DFT results

crystal, space group, case, method, remark, volume [Å³ per atom], experiment
monoclinic MgAgInSi, #8, -, MACE-MPA-0 (machine-learned potential), -, 21.1, -
hafnon (HfSiO4), -, +1.5% uniaxial strain along [001], B3PW91, -, 10.8, unstrained HfSiO4 (I41/amd): volume 10.73 Å³/atom (diffraction)
tetragonal CaCuPN, #129, -, MACE-MPA-0 (machine-learned potential), -, 14.5, -
rhombohedral InGa5B2As8, #160, -, GGA-PBEsol, -, 21.0, -
hexagonal BaRh3B2, #191, +2% biaxial strain in the (0001) plane, GGA-PBEsol, -, 14.2, -
orthorhombic YTi3, #63, -, r²SCAN+SOC, -, 20.4, -
tetragonal Ag2Cu2TiTe4, #121, +0.75% biaxial strain in the (001) plane, PET-MAD-S 1.6 (machine-learned potential), -, 26.9, -
wolframite-type NiMoO4, -, -3% biaxial strain in the (001) plane, HSE, not the ground state, 10.2, -